C2H8AgClN2O4 (P21/c): theory against experiment

Volume: calculated: r2SCAN+rVV10 9.05 Å³/atom | expt.: 9.78 Å³/atom (293 K, diffraction)